First-principles data

According to RPBE, cubic AuY (Pm-3m) (on the lattice of LuAu) has a DOS within ~0.2 eV of EF of 0.599 states/eV per atom, a mean magnitude of the group velocity on the Fermi surface of 6.045 10⁵ m/s, a ħω_p (directional average) of 5.296 eV and a ⟨ρλ⟩ (orientational average) of 12.28 10⁻¹⁶ Ω m².
In the lab, HfN (Fm-3m) shows a plasma energy of 8.09 eV (film, 295 K, Drude-Lorentz fit to published optical spectra). At the DFT-r2SCAN level, δ-HfN shows a DOS within ~0.2 eV of EF of 0.298 states/eV per atom, a mean magnitude of the group velocity on the Fermi surface of 11.14 10⁵ m/s, a ħω_p (directional average) of 9.340 eV and a ⟨ρλ⟩ (orientational average) of 6.543 10⁻¹⁶ Ω m².
According to DFT-PBEsol, tetragonal CaP2Ru2 (I4/mmm) has a DOS within ~0.2 eV of EF of 0.286 states/eV per atom, a ħω_p (directional average) of 4.215 eV, an unscreened plasma energy in the basal plane of 3.879 eV, a Drude plasma frequency for light polarized along c of 4.817 eV, a ⟨ρλ⟩ (orientational average) of 17.38 10⁻¹⁶ Ω m² and a product of resistivity and electron mean free path in the ab plane of 20.37 10⁻¹⁶ Ω m².
According to DFT (LDA), orthorhombic B2CoW2 (Immm) has a DOS within ~0.2 eV of EF of 0.472 states/eV per atom.